First-principles data

1. BaMgCd (space group P-6m2, #187): DFT (PBEsol) mean density of states in a window of roughly ±0.2 eV centred on E$_{F}$ 0.811 states/eV per atom, ⟨v$_{F}$⟩ 4.195 10⁵ m/s, Hill shear modulus 10.94 GPa, E$_{VRH}$ 28.06 GPa, elastic constant C$_{11}$ 53.04 GPa, elastic constant C$_{12}$ 23.00 GPa
2. Sr$_{2}$FeAuO$_{6}$ (space group R-3, #148): MVS (remark: not the ground state) mean density of states in a window of roughly ±0.2 eV centred on E$_{F}$ 0.193 states/eV per atom, degree of spin polarisation around E$_{F}$ 6.62 %, maximum site-projected spin moment 3.466 μB
3. Ti$_{2}$Cr (space group Cmcm, #63), uniaxial [010] strain of +1.2%: DFT-LDA mean density of states in a window of roughly ±0.2 eV centred on E$_{F}$ 1.481 states/eV per atom
4. HfAs$_{2}$ (space group P4/nmm, #129): DFT (PBEsol) mean density of states in a window of roughly ±0.2 eV centred on E$_{F}$ 0.304 states/eV per atom
5. C54 TiGe$_{2}$, +2% biaxial strain parallel to (100): DFT (PBEsol) mean density of states in a window of roughly ±0.2 eV centred on E$_{F}$ 0.392 states/eV per atom, elastic strain energy 11.37 meV atom⁻¹, half-trace of the in-plane stress tensor (compression negative) 5.461 GPa
6. Mg$_{3}$Ca (space group I4/mmm, #139): r2SCAN+SOC mean density of states in a window of roughly ±0.2 eV centred on E$_{F}$ 0.562 states/eV per atom
7. LaCaAuAg (space group F-43m, #216), lattice parameters set to SrCaAuAg values: MS0 mean density of states in a window of roughly ±0.2 eV centred on E$_{F}$ 0.731 states/eV per atom, ⟨v$_{F}$⟩ 4.828 10⁵ m/s
8. ZrNbRuC (space group P6$_{3}$mc, #186): HSEsol+SOC mean density of states in a window of roughly ±0.2 eV centred on E$_{F}$ 0.378 states/eV per atom
9. CuBrCl (space group P2$_{1}$/m, #11), lattice parameters set to AgBrCl values: rVV10 mean density of states in a window of roughly ±0.2 eV centred on E$_{F}$ 0.550 states/eV per atom, degree of spin polarisation around E$_{F}$ 4.46 %, maximum site-projected spin moment 0.401 μB
10. CaF2-type NiSi$_{2}$, uniaxial [110] strain of +2%: BEEF-vdW mean density of states in a window of roughly ±0.2 eV centred on E$_{F}$ 0.304 states/eV per atom, ⟨v$_{F}$⟩ 6.859 10⁵ m/s, orientationally averaged unscreened plasma frequency 5.691 eV, ⟨ρλ⟩ (orientational average) 12.39 10⁻¹⁶ Ω m², elastic strain energy 2.000 meV atom⁻¹, uniaxial stress (tension positive) 2.431 GPa [measured: unstrained NiSi2 (Fm-3m): plasma energy = 4.6 eV]
11. CrMoNi8 (space group P4/m): DFT-LDA mean density of states in a window of roughly ±0.2 eV centred on E$_{F}$ 1.110 states/eV per atom
12. Sc$_{2}$VAlN (space group P4/mmm, #123): r2SCAN meta-GGA mean density of states in a window of roughly ±0.2 eV centred on E$_{F}$ 0.501 states/eV per atom, degree of spin polarisation around E$_{F}$ -12.65 %, maximum site-projected spin moment 1.348 μB, orientationally averaged unscreened plasma frequency 3.272 eV, in-plane Drude plasma frequency 3.013 eV, intraband plasma energy for polarisation parallel to the c axis 3.738 eV
13. HfPd3 (space group Pm-3m): DFT-LDA mean density of states in a window of roughly ±0.2 eV centred on E$_{F}$ 0.285 states/eV per atom, ⟨v$_{F}$⟩ 2.744 10⁵ m/s
14. Sc$_{2}$Se (space group I4/mmm, #139), lattice parameters set to Sc$_{2}$Te values: optB86b-vdW mean density of states in a window of roughly ±0.2 eV centred on E$_{F}$ 0.977 states/eV per atom
15. CoPd$_{2}$Si$_{6}$ (space group P-3m1, #164), lattice parameters set to CoNi$_{2}$Si$_{6}$ values: DFT-LDA mean density of states in a window of roughly ±0.2 eV centred on E$_{F}$ 0.147 states/eV per atom
16. Hf2RhAu3 (space group P4mm), +0.5% uniaxial strain along [110]: LAK mean density of states in a window of roughly ±0.2 eV centred on E$_{F}$ 0.407 states/eV per atom
17. Pt$_{4}$NiAu (space group P4/mmm, #123): LDA (VWN) mean density of states in a window of roughly ±0.2 eV centred on E$_{F}$ 1.382 states/eV per atom, degree of spin polarisation around E$_{F}$ -6.20 %, maximum site-projected spin moment 0.463 μB
18. SrAgGaGe2 (space group I-4m2): optB86b-vdW mean density of states in a window of roughly ±0.2 eV centred on E$_{F}$ 0.304 states/eV per atom
19. Al$_{2}$Ni$_{3}$As (space group R-3m, #166): r2SCAN meta-GGA (remark: doubtful: the average over energy may be far from the value at the Fermi level itself, and can even change the other way) mean density of states in a window of roughly ±0.2 eV centred on E$_{F}$ 0.401 states/eV per atom
20. Ti4MgC2P (space group P-6m2): HISS mean density of states in a window of roughly ±0.2 eV centred on E$_{F}$ 0.427 states/eV per atom
21. Mg$_{6}$CuGa (space group I4/mmm, #139): vdW-DF-cx mean density of states in a window of roughly ±0.2 eV centred on E$_{F}$ 0.341 states/eV per atom
22. VTa$_{3}$ (space group P4/mmm, #123), lattice parameters set to VW$_{3}$ values: BLYP mean density of states in a window of roughly ±0.2 eV centred on E$_{F}$ 1.498 states/eV per atom, ⟨v$_{F}$⟩ 4.538 10⁵ m/s
23. NbWV$_{2}$Ge$_{2}$ (space group P4mm, #99): WC mean density of states in a window of roughly ±0.2 eV centred on E$_{F}$ 0.739 states/eV per atom
24. CuAgHgSnSe$_{2}$Te$_{2}$ (space group C2, #5), -0.8% biaxial strain parallel to (010): DFT (PBEsol) mean density of states in a window of roughly ±0.2 eV centred on E$_{F}$ 0.110 states/eV per atom, elastic strain energy 0.514 meV atom⁻¹, half-trace of the in-plane stress tensor (compression negative) -0.375 GPa
25. Y$_{3}$SbSe$_{2}$ (space group Immm, #71): HSEsol mean density of states in a window of roughly ±0.2 eV centred on E$_{F}$ 0.361 states/eV per atom
26. Cu$_{3}$Ni (space group Fm-3m, #225): OFR2 mean density of states in a window of roughly ±0.2 eV centred on E$_{F}$ 0.410 states/eV per atom, ⟨v$_{F}$⟩ 5.933 10⁵ m/s
27. Ag2Pd3Zn (space group P4/mmm): r2SCAN+SOC mean density of states in a window of roughly ±0.2 eV centred on E$_{F}$ 0.280 states/eV per atom
28. MgZrCuAg (space group F-43m), on the lattice of MgZrAuAg: HSE06 hybrid DFT mean density of states in a window of roughly ±0.2 eV centred on E$_{F}$ 0.381 states/eV per atom, ⟨v$_{F}$⟩ 5.595 10⁵ m/s
29. HfPtPd$_{2}$ (space group P4/mmm, #123): vdW-DF2 mean density of states in a window of roughly ±0.2 eV centred on E$_{F}$ 0.394 states/eV per atom, ⟨v$_{F}$⟩ 2.346 10⁵ m/s
30. BaCuSn$_{3}$ (space group I4mm, #107), -1% biaxial strain parallel to (100): HSE06 hybrid DFT mean density of states in a window of roughly ±0.2 eV centred on E$_{F}$ 0.232 states/eV per atom, elastic strain energy -2.921 meV atom⁻¹, half-trace of the in-plane stress tensor (compression negative) 0.116 GPa
31. AlRuPdIn (space group F-43m, #216): TASK mean density of states in a window of roughly ±0.2 eV centred on E$_{F}$ 0.374 states/eV per atom, ⟨v$_{F}$⟩ 5.526 10⁵ m/s
32. VWP$_{2}$ (space group Pmc2$_{1}$, #26): r2SCAN meta-GGA mean density of states in a window of roughly ±0.2 eV centred on E$_{F}$ 0.574 states/eV per atom